DFT results

Crystal	Space group	Case	Functional	Remark	Result	measured
KBaRu₂O₆	Pmmm, #47	-	PBEsol	-	lowest optical phonon at the zone centre (negative if imaginary) 125.2 cm⁻¹	-
Fr5CuO2Po	P4/mmm	-	PBEsol	-	volume 38.9 Å³ per atom	-
WMoRu	P4/nmm	on the lattice of NbMoRu	LDA	-	density of states within about 0.2 eV of the Fermi level 0.744 states/eV per atom	-
Hf₃BN	R3m, #160	-	r²SCAN	-	formation energy -0.99 eV per atom	-
SrLaAu2Sn2	C2/m	-	r²SCAN	doubtful: it relaxed to a cell whose proportions differ from the given one's by over 8%	volume 27.8 Å³ per atom	-
Y₃Lu₅O₄	C2, #5	-	TM	-	calculated band gap 0.00 eV	-
HfRhPtIn	I-4m2, #119	-	LDA	-	volume 16.3 Å³ per atom	-
BaLuO₆I	P312, #149	(0001) plane strained biaxially by +1%	r²SCAN	without LO-TO splitting	highest zone-center phonon 684 cm⁻¹	-
Cd₂BiSbO₆	R-3, #148	-	r2SCAN+D3(BJ)	-	formation energy -1.41 eV per atom	-
Ba₄SbI₅	C2/m, #12	-	r²SCAN	-	electron effective mass 0.49 electron masses	-
Pt₂AuCu₃	P4/mmm, #123	-	r²SCAN	-	formation energy -0.13 eV per atom	-
Pt₃Zn	P-6m2, #187	-	r2SCAN+rVV10	-	volume 14.8 Å³ per atom	Pt3Zn (Pm-3m): volume 14.75 Å³/atom (diffraction)
In4Se3S	R3m	+2% biaxial strain in the (0001) plane, other dimensions held	rVV10	without LO-TO splitting	highest zone-center phonon 232 cm⁻¹	-
CsAsN₂	Fd-3m, #227	-	PET-OMat-S (machine-learned potential)	-	bulk modulus 87 GPa	-
LuCoSi	P4/nmm, #129	-	HSE06	-	density of states within about 0.4 eV of the Fermi level 0.295 states/eV per atom	-
TaNbMn2	P4/mmm	on the lattice of HfNbMn2	rev-vdW-DF2	-	density of states within about 0.2 eV of the Fermi level 0.319 states/eV per atom	-
In₂SnS₅	P1, #1	-	r²SCAN	without LO-TO splitting	highest zone-center phonon 384 cm⁻¹	-
In₂Al₃P₂Sb₃	R3m, #160	at a pressure of 2 GPa	CAM-B3LYP	-	calculated smallest direct gap 3.020 eV	-
Sr₃CaBr₈	I4/mmm, #139	+1.5% strain applied along the [001] axis	PBEsol	-	volume 31.9 Å³ per atom	-
Ta3NbN4	P-6m2	-	PET-MAD-S 1.6 (machine-learned potential)	-	lowest optical phonon at the zone centre (negative if imaginary) 97.96 cm⁻¹	-
Ti₄AgAl₅	P4/mmm, #123	with the lattice vectors of Ni₄AgAl₅	AM05	-	density of states within about 0.2 eV of the Fermi level 0.622 states/eV per atom	-
Rb₃KTe₂	P-4m2, #115	-	TASK	-	electron effective mass 0.39 electron masses	-
TiNbCN	P-3m1, #164	-	r²SCAN	doubtful	phonon-limited resistivity at 300 K 70.7 μΩ cm	-
Pt₂Cl₅F₃	Cm, #8	-	PBE0	-	calculated band gap 2.70 eV	-
HfGe₂	Fddd, #70	-	r²SCAN	-	density 10.19 g/cm³; mean distance to the nearest neighbour 2.707 Å; lattice constant a 5.231 Å; lattice constant b 8.914 Å; lattice constant c 9.057 Å; mean distance from the Hf site to its 10 nearest neighbours 2.890 Å	-
HfTi3Ge2	Fmm2	-	HSE06	-	density of states within about 0.4 eV of the Fermi level 0.382 states/eV per atom; highest zone-centre vibration of the computed cell 324.4 cm⁻¹; energy of mixing from Hf2Ge and Ti2Ge in the I4/mcm structure 27.15 meV/atom	-
LaGaIn₂O₆	R-3, #148	-	PBEsol	-	electron effective mass 0.35 electron masses	-
GeO₂	P2₁/c, #14	with the lattice vectors of TiO₂	HSE06	-	calculated band gap 2.88 eV	unstrained GeO2 (rutile, P42/mnm): band gap 4.68 eV
MnAu₇	I4/mmm, #139	-	r2SCAN-L	-	magnetic moment 0.00 μB per atom	-
CaRuZn2	P4/mmm	-	SOGGA11	-	formation energy 0.01 eV per atom	-
dolomite-type SrMgC₂O₆	-	-	PBEsol	-	lowest optical phonon at the zone centre (negative if imaginary) 90.58 cm⁻¹; mean electronic relative permittivity 2.772; long-wavelength refractive index (mean over directions) 1.665; birefringence (extraordinary less ordinary index) -0.182	-
Pb3SnS4	C2/m	-	WC	doubtful: the gap is so narrow that the bands may be crossed or inverted	calculated smallest direct gap 0.035 eV	-